Crystal	Symmetry	System	measured	Theory	Volume per atom [Å3/atom]
ordered RuGe0.5Si0.5	P4/mmm	(110)-plane biaxial strain: -2%	-	PBE	13.1
fcc Fe	Fm-3m	-	volume = 11.89 Å³/atom (diffraction)	SevenNet-l3i5 (machine-learned potential)	10.7
Al2B2N3P	R3m	-	-	PBE+D3(BJ)	9.6
B6N5P	R32	-	-	rev-vdW-DF2	10.2
FeB-type MnB	Pnma	-1% uniaxial strain along [100]	unstrained MnB (Pnma): volume = 8.59 Å³/atom (300 K, diffraction)	PBE	8.3
InAlP2	P-4m2	+1% uniaxial strain along [110]	-	MS2	22.9
PbTe	Fm-3m	-	volume = 33.60 Å³/atom (diffraction)	PBEsol	33.4
ordered Mg0.5Hg0.5Se	P3m1	-	-	vdW-DF-cx	28.7